Benchmark for CsOH·3H2O (P21/c)

### Volume
| source | value | notes |
|---|---|---|
| r²SCAN+rVV10 | 10.17 Å³/atom | calculated |
| lab | 10.76 Å³/atom | diffraction |